Compound & Space group & Functional & Remark & Result & observed \\
\hline
NbIn5Al & P-1 & DFT (r2SCAN) & - & energy of formation -0.07 eV/atom & - \\
copper nickel tungsten oxide (Cu2NiWO5) & P-1 & r2SCAN+U & - & volume 13.3 Å³/atom & - \\
Mg3NiFe2Sc2Mo4O16 & P2/m & r2SCAN+U & - & bulk modulus 168 GPa & - \\
thorium titanium tungsten nitride (Th2TiWN6) & R3 & hybrid DFT (HSE06) & - & bulk modulus in HSE06 193 GPa; shear modulus in HSE06 75 GPa; Young's modulus in HSE06 199 GPa & - \\
rubidium platinum sulfide (RbPt2S3) & P-3m1 & HSEsol & - & calculated band gap 2.24 eV & - \\
manganese cobalt phosphide (Mn5CoP5) & Cmc21 & r2SCAN+rVV10 & the magnetic order is undecided & net moment 0.00 μB/atom & - \\
BiInO3 & Pnma & DFT (r2SCAN) & - & volume 13.7 Å³/atom & volume 13.99 Å³/atom (diffraction) \\
Li2Fe3O5 & Cmcm & r2SCAN+U & - & calculated least direct gap 1.21 eV & - \\